crystal & symmetry & case & lab value & functional & remark & result \\
\hline
LiBTiO4 & I-4 & - & - & PET-OMat-S (machine-learned potential) & without LO-TO splitting & highest Γ-point phonon frequency 883 cm-1 \\
SrNi₃ & R3̄m, #166 & - & - & SevenNet-0 (machine-learned potential) & - & C44 8.23 GPa; Poisson's ratio (Hill) 0.317 \\
Ti2WNi & Fm-3m & +1.5% uniaxial strain along [001], other dimensions held & - & MACE-MPA-0 (machine-learned potential) & - & lowest optical phonon frequency at Γ (imaginary shown as negative) 170.1 cm-1 \\
In3SbAs2 & I-4m2 & - & - & r2SCAN & - & theoretical density 5.559 g/cm³; ⟨dNN⟩ 2.691 Å; unit cell dimension a 4.432 Å; lattice parameter c 18.73 Å; average Sb-site bond length (4 nearest neighbors) 2.798 Å \\
MnCo₃B₂ & Fmm2, #42 & - & - & r2SCAN & - & average distance from Co to its 15 nearest neighbors 2.477 Å \\
Ba₂TlSbO₆ & I4/m, #87 & - & - & PBEsol & - & V/N 14.8 Å³ per atom \\
Mn₂OsSi & Pmmm, #47 & +2.4% (100) biaxial strain, out-of-plane dimension fixed & - & r2SCAN & doubtful: the run may have ended in a false, metastable or unconverged electronic or spin state & magnetization M 1.56 μB/atom \\
MgSnO₃ & P2₁/m, #11 & ε_biax = -3% in the (001) plane & MgSnO3 (phase not stated): optical gap = 3.38 eV (film, direct allowed, spray-deposited from 1:1 Mg:Sn solution, annealed at 500 C, Tauc plot) & HSE06+D3(BJ) & - & theoretical band gap Eg 3.21 eV \\
Mg₂IrAl₃ & R3̄m, #166 & - & - & LAK & - & D(E) averaged from about 0.2 eV below to about 0.2 eV above EF 0.316 states/eV per atom \\
CaTlO₆I & P312, #149 & in the BaTlO₆I lattice & - & r2SCAN & without LO-TO splitting & highest Γ-point phonon frequency 633 cm-1 \\
CdZn3O4 & Amm2 & - & CdZn3O4 (alloy, P63mc): band gap = 2.46 eV (film, near-band-edge luminescence) & HLE17 & - & theoretical band gap Eg 1.89 eV \\
BeCdSe₂ & Cm, #8 & at p = 0.5 GPa & - & HSE06 & - & theoretical Eg (direct) 2.492 eV \\
Ca₄ClF₃At₄ & I4̄2m, #121 & - & - & HSE06+D3 & doubtful: the cell and its end members may not have kept one structure & formation energy referenced to the P4/nmm phases of CaFAt and CaClAt 46.77 meV atom⁻¹ \\
LaYAl2In2 & P-3m1 & on the lattice of LaYZn2In2 & - & mBEEF & - & D(E) averaged from about 0.2 eV below to about 0.2 eV above EF 0.464 states/eV per atom \\
InAl₃Sb₂As₂ & R3m, #160 & in the InGa₃Sb₂As₂ lattice & - & PET-OMAD-S (machine-learned potential) & without LO-TO splitting & highest Γ-point phonon frequency 357 cm-1 \\
In₃AlS₆ & Cm, #8 & at p = 6 GPa & - & HSE06+D3 & doubtful: two programs disagree under rVV10 & ⟨dNN⟩ 2.411 Å; maximum first-shell S–neighbour separation r_max 2.781 Å \\
Sr₂LaFeO₆ & Fm3̄m, #225 & - & - & BLYP & not the ground state & magnetization M 0.30 μB/atom \\
Ga3AlAsSb3 & Pmm2 & -1.2% biaxial strain in the (100) plane & - & HSE06 & - & V/N 26.9 Å³ per atom \\
CsBa₂TlI₆ & R3, #146 & - & - & PBEsol+D3 & doubtful: it includes the strain energy of another functional's geometry & formation energy per atom -1.91 eV per atom \\
ScHfRuFe & F4̄3m, #216 & - & - & LDA & - & D(E) averaged from about 0.2 eV below to about 0.2 eV above EF 0.926 states/eV per atom; mean Fermi velocity ⟨vF⟩ 3.579 10⁵ m/s \\
NbRu₄Al₃ & Pmmm, #47 & - & - & LDA & - & D(E) averaged from about 0.2 eV below to about 0.2 eV above EF 0.579 states/eV per atom \\
BiAsTe3 & Cm & - & - & rVV10 & - & V/N 33.7 Å³ per atom \\
MgSc₂Rh & P4mm, #99 & at p = 6 GPa & - & LDA & doubtful & V/N 17.6 Å³ per atom \\
BaSrAlTaO₆ & F4̄3m, #216 & - & - & LDA & - & me* 0.75 m₀ \\
ZrTa & P4/nmm & - & - & r2SCAN+D3(BJ)-ATM & - & D(E) averaged from about 0.2 eV below to about 0.2 eV above EF 1.241 states/eV per atom; mean Fermi velocity ⟨vF⟩ 4.060 10⁵ m/s; isotropically averaged Drude plasma energy 5.686 eV; Drude plasma frequency for light polarized in the basal plane 6.197 eV; bare c-axis plasma frequency ωp,c 4.495 eV; ρ × λ (directional average) 7.253 10⁻¹⁶ Ω m² \\
GaAlNP & P3m1 & - & - & r2SCAN-L & - & formation energy per atom -0.61 eV per atom \\
TaNbB4 & Pmma & 2 + 2 superlattice & - & r2SCAN & - & average distance from Nb to its 12 nearest neighbors 2.439 Å \\
EuPtAgGe2 & I-4m2 & - & - & PBEsol & not the ground state & formation energy per atom -0.61 eV per atom \\
Zn₂SnSiN₄ & I4̄, #82 & ε_biax = -1% in the (001) plane & - & DD-RSH-CAM & - & theoretical Eg (direct) 3.396 eV \\
GePtO₄ & I4₁md, #109 & - & - & r2SCAN+rVV10 & - & formation energy per atom -1.28 eV per atom \\
Ba₄Ga₄AlSi₃ & I4̄2m, #121 & - & - & PBEsol+D3(BJ) & - & D(E) averaged from about 0.4 eV below to about 0.4 eV above EF 0.505 states/eV per atom \\
Y₄SeS₃Te₂ & C2, #5 & - & - & PBEsol & - & V/N 29.6 Å³ per atom \\